VMn₃Pd₁₂ (#123); r2SCAN; volume per atom: 14.8 Å^3/atom
Ta₂Nb₂C₅ (#8); r2SCAN; lattice parameter a: 9.984 Å; lattice constant b: 4.381 Å; c-axis length: 7.060 Å; density: 9.242 g/cm3; mean nearest-neighbour (NN) spacing: 2.153 Å; angle between the a and c axes of the conventional cell: 135.0 °
RuCrSb2 (Pmc21); r2SCAN; enthalpy of formation: -0.12 eV/atom
C₆H₇N₃OS (#14), under 1 GPa pressure; LDA; volume per atom: 9.1 Å^3/atom [measured: C6H7N3OS (P21/c) at ambient pressure: volume 10.95 Å³/atom (293 K, diffraction)]
HfS2 (Pa-3); HSE06+D3; calculated band gap: 1.22 eV [measured: HfS2 (C6): band gap 1.96 eV (indirect)]
ordered Zr₀.₇₅Ti₀.₂₅O₂ (#215); WC (remark: doubtful); CBM effective mass: 2.45 m₀
Ga₂O₃ (#12); r2SCAN; density: 5.592 g/cm3; mean nearest-neighbour (NN) spacing: 1.849 Å; lattice parameter a: 14.83 Å; lattice constant b: 3.089 Å; c-axis length: 8.588 Å; angle between the a and c axes of the conventional cell: 122.0 ° [measured: Ga2O3 (α, R-3c): density 6.44 g/cm³ (X-ray density)]
Co₅SnAs₂ (#71); HSE12s; magnetic moment per atom: 1.42 Bohr magnetons per atom
Pd₈Sn₃Pb (#6), -3% [100] uniaxial strain; PET-OMat-S (machine-learned potential); volume per atom: 17.5 Å^3/atom
In6PAs5 (C222), +1% biaxial strain in the (100) plane; PET-MAD-S 1.6 (machine-learned potential); volume per atom: 28.2 Å^3/atom
Y₃RuZn₃Ge₂ (#189); r2SCAN+SOC; enthalpy of formation: -0.66 eV/atom
C₂H₆Zn (#14), under 1 GPa pressure; LDA; volume per atom: 8.0 Å^3/atom
ordered Mg₀.₅Hg₀.₅Te (#39); SevenNet-0 (machine-learned potential); enthalpy of formation: -0.53 eV/atom
BaMn₂Si₂ (#139); HSE12 (remark: doubtful: it relaxed to a cell whose proportions differ from the given one's by over 8%); volume per atom: 21.9 Å^3/atom
Na₂FeRuSe₆ (#148); r2SCAN+SOC; magnetic moment per atom: 0.29 Bohr magnetons per atom
ZrS (#129), +3% (110) biaxial strain; GFN1-xTB (tight binding); volume per atom: 20.9 Å^3/atom [measured: unstrained ZrS (P4/nmm): volume 19.88 Å³/atom (diffraction)]